DFT results

| crystal | symmetry | case | functional | remark | result | measured |
|---|---|---|---|---|---|---|
| LiTiNO | Pmmn | - | HSE06 | - | calculated lowest direct bandgap 2.233 eV | - |
| SnTiF6 (tin titanium fluoride) | Fm-3m | - | r2SCAN | - | calculated lowest direct bandgap 2.735 eV | - |
| Pb3SiO6 | R-3 | - | M11 | - | calculated lowest direct bandgap 6.989 eV | - |
| ordered Mg0.25Zn0.75Te | P-4m2 | - | HSE06 | - | calculated lowest direct bandgap 2.402 eV | Mg0.25Zn0.75Te (alloy, F-43m): band gap 2.4 eV (UV-vis-NIR transmittance) |
| B5As2Sb3 | Imm2 | - | HSE06 | - | calculated lowest direct bandgap 1.368 eV | - |
| 3R-MoTe2 | - | +3% biaxial strain in the (0001) plane | TM | - | calculated lowest direct bandgap 0.859 eV | unstrained MoTe2 (P63/mmc): smallest direct gap 1.06 eV (spectroscopic ellipsometry) |
| LaTeO | I4/mmm | - | PBEsol0 | - | calculated lowest direct bandgap 1.866 eV | - |
| Sr2Sc2O5 (strontium scandium oxide) | C2/m | at 5 GPa | GW (G0W0 from r²SCAN) | - | calculated lowest direct bandgap 5.400 eV | - |
| RaBi2O6 (radium bismuth oxide) | P-31m | - | revPBE0 | - | calculated lowest direct bandgap 3.437 eV | - |
| löllingite (FeAs2) | - | at 4 GPa | HSEsol | doubtful: the k-points may have missed a band edge, or a crossing of bands | calculated lowest direct bandgap 1.730 eV | - |
| wurtzite ZnO | P6_3mc | -2.25% biaxial strain in the (10-10) plane | HSE06 | - | calculated lowest direct bandgap 2.516 eV | unstrained ZnO (P63mc): band gap 3.2 eV (300 K) |
| Sr3W2O9 (strontium tungsten oxide) | R-3m | - | DD-RSH-CAM | - | calculated lowest direct bandgap 5.285 eV | - |
| PbCO2Cl | C2/m | - | LMBJ | - | calculated lowest direct bandgap 4.427 eV | - |
| BiAlO2S | P4mm | - | PBEsol | - | calculated lowest direct bandgap 3.021 eV | - |
| ScInSb2S6 | R3m | - | r²SCAN+rVV10 | - | calculated lowest direct bandgap 0.986 eV | - |
| wurtzite GaN | P63mc | +4.5% shear strain between [0001] and [1-100] | DD-r²SCANH | - | calculated lowest direct bandgap 3.409 eV | unstrained GaN (P63mc): band gap 3.39 eV (bulk) |
| ScGaAl2N4 (scandium gallium aluminum nitride) | P3m1 | - | PBEsol | - | calculated lowest direct bandgap 3.065 eV | - |
| ordered Cd0.75Zn0.25O | P-43m | +1% biaxial strain in the (110) plane, other dimensions held | HISS | - | calculated lowest direct bandgap 2.006 eV; strain energy per atom 2.515 meV per atom; average in-plane normal stress (+ tensile, − compressive) 2.664 GPa | unstrained Cd0.75Zn0.25O (alloy, Fm-3m): optical gap 2.8 eV |
| CdCN2 | R-3m | +1% biaxial strain in the (0001) plane | PBEsol | - | calculated lowest direct bandgap 2.340 eV | - |
| AgLi2LaP2 (silver lithium lanthanum phosphide) | P-3m1 | - | evGW@r²SCAN | - | calculated lowest direct bandgap 0.780 eV | - |
| Sr2CuInO3Se | P4/nmm | - | PBEsol+U | - | calculated lowest direct bandgap 0.860 eV | band gap 1.88 eV (powder, diffuse reflectance) |
| AlBN2 | Pm | - | HSEsol | - | calculated lowest direct bandgap 4.425 eV | - |
| SnS2 (tin sulfide) | R-3m | +4.5% uniaxial strain along [1-100], other dimensions held | HSE06+D3(BJ) | - | calculated lowest direct bandgap 2.431 eV; strain energy per atom 18.26 meV per atom; applied uniaxial stress (σ > 0 for tension) 5.697 GPa | unstrained SnS2 (CdI2 type (C6), P-3m1): smallest direct gap 2.88 eV (direct transition, optical absorption) |
| CsTlI2 (cesium thallium iodide) | R3m | - | HSE06 | - | calculated lowest direct bandgap 3.765 eV | - |
| rhombohedral BaBiO3 | R-3 | +3.38% shear strain between [1-100] and [0001] | WC | doubtful: the gap is so narrow that the bands may be crossed or inverted | calculated lowest direct bandgap 1.082 eV | - |
| RbMg4Sb3 | P4/mmm | - | r2SCAN | - | calculated lowest direct bandgap 1.448 eV | - |
| Sr2AlNbO6 (strontium aluminum niobium oxide) | I4/m | +1.2% uniaxial strain along [110] | DSH+SOC | - | calculated lowest direct bandgap 5.744 eV | - |
| HfZrPtS6 (hafnium zirconium platinum sulfide) | P3m1 | +2.25% biaxial strain in the (0001) plane | mBEEF | - | calculated lowest direct bandgap 1.471 eV | - |
| MgBeGeSiAs4 | I-4 | - | HSE06 | - | calculated lowest direct bandgap 1.832 eV; hole eff. mass (directional harmonic avg.) 0.243 m₀; modulus of rigidity (Hill average) 41.48 GPa; E_Hill 104.1 GPa; elastic constant C11 108.7 GPa; elastic constant C12 49.81 GPa | - |
| AsNO | P3_2 | on the lattice of PNO | RS-DDH | - | calculated lowest direct bandgap 5.285 eV | - |
| Fr5CuO2Po | P4/mmm | +0.5% uniaxial strain along [110] | HSE06 | - | calculated lowest direct bandgap 1.311 eV | - |
| Sr3Sc2Li2O5Se2 | I4/mmm | - | TASK | - | calculated lowest direct bandgap 4.956 eV | - |